First-principles data

Q: What does LAK give for Hf3Rh2PdAl3 intermetallic (space group P-62m) (biaxial ε∥ = -3%, (0001) plane)?
A: The density of states within about 0.2 eV of the Fermi level is 0.454 states/eV per atom.

Task: estimate the PBEsol+D3 result for GaHSiSr (space group P3m1) (biaxial ε∥ = -1.2%, (10-10) plane).
Answer: volume 17.5 Å³ per atom
Experiment gives unstrained GaHSiSr (P3m1) a volume of 19.00 Å³/atom (diffraction).

Task: estimate the PBEsol result for RuNi3Co2 (space group P3m1) (remark: doubtful: two programs disagree under PBEsol).
Answer: magnetic moment 0.71 μB per atom

Q: What does r2SCAN give for AgCd2GaS4 (space group Pmn21) (-3.6% uniaxial strain along [001], other dimensions held)?
A: The calculated smallest direct gap is 1.722 eV.
In the lab, unstrained AgCd2GaS4 (orthorhombic, Pmn21) shows an optical gap of 2.15 eV (300 K).